{"compound": "ZnZrN₂", "space_group": "I4₁/amd", "method": "HSE06", "calculated band-gap energy [eV]": 1.79}
{"compound": "phase II sodium sulfate", "method": "the RPA on the volume (on PBEsol's orbitals)", "equilibrium volume V_0 within the random phase approximation (RPA) [Å^3/atom]": 12.38, "measured": "Na2SO4 (Cmcm): volume 12.57 Å³/atom (diffraction)"}
{"compound": "Ta₄BeB₃", "space_group": "Amm2", "method": "r²SCAN", "magnetic moment [μB/atom]": 0.00}
{"compound": "Sr₂Cu₂CoO₂Se₂", "space_group": "I4/mmm", "method": "r²SCAN", "ΔH_f [eV per atom]": -1.52}
{"compound": "RbNaZn₃O₄", "space_group": "Cm", "method": "r²SCAN", "magnetic moment [μB/atom]": 0.00}
{"compound": "AgHg₄", "space_group": "Im3̄m", "method": "r²SCAN", "ΔH_f [eV per atom]": 0.07}
{"compound": "Sr₃GaN₃", "space_group": "P6₃/m", "method": "r²SCAN", "crystallographic density D_x [g/cm3]": 4.64, "ΔE vs. competing phases [meV atom⁻¹]": -30, "cohesive energy of the solid [eV per atom]": 4.03, "measured": "density 4.616 g/cm³ (hexagonal, 235 K, X-ray density)"}
{"compound": "Ta₂MoOs", "space_group": "Fm3̄m", "method": "r²SCAN", "shear modulus [GPa]": 142, "elastic modulus [GPa]": 364}